First-principles data

Crystal & Symmetry & Case & Theory & Bulk modulus [GPa] & measured \\
\hline
trigonal tellurium & P3_121 & - & r2SCAN+rVV10 & 24 & bulk modulus 23.02 GPa (hexagonal) \\
tantalum(III) nitride & P-6m2 & in the WN lattice & PET-OMAD-S (machine-learned potential) & 397 & TaN (P-6m2): bulk modulus 351 GPa (powder, in situ high-pressure X-ray diffraction) \\
In10GaPb & C2 & - & PET-OMAD-S (machine-learned potential) & 41 & - \\
ZrCoAuIn & P4mm & - & PET-OMat-S (machine-learned potential) & 95 & - \\
rock salt gallium mononitride & Fm-3m & - & GGA-PBE & 211 & bulk modulus 208 GPa (NaCl type, bulk material, high-pressure phase, high-pressure X-ray diffraction) \\
HfO2 & Pca21 & - & SevenNet-0 (machine-learned potential) & 201 & HfO2 (PbCl2 type, Pnma): bulk modulus 340 GPa \\
rock salt tantalum(IV) carbide & - & - & AM05 & 347 & bulk modulus 330 GPa \\
Hg2Zn2S3Se & P3m1 & - & RPBE & 50 & - \\
ReMoO6 & P4/mmm & - & PET-OMat-S (machine-learned potential) & 213 & - \\
MgCd2ZnSe4 & I-4 & - & PET-OMat-S (machine-learned potential) & 47 & - \\
Mg3CdO4 & P2/m & - & SevenNet-0 (machine-learned potential) & 147 & - \\
fcc lanthanum metal & Fm-3m & - & r2SCAN meta-GGA & 23 & bulk modulus 24.8 GPa (fcc) \\
B2NP & R3m & - & SevenNet-0 (machine-learned potential) & 249 & - \\
nickel(II) stannate & R3c & - & SevenNet-l3i5 (machine-learned potential) & 161 & - \\
GaAlNP & Pmm2 & - & GGA-PBE & 113 & - \\
Mo & Im-3m & - & MS2 & 278 & bulk modulus 272.5 GPa (300 K) \\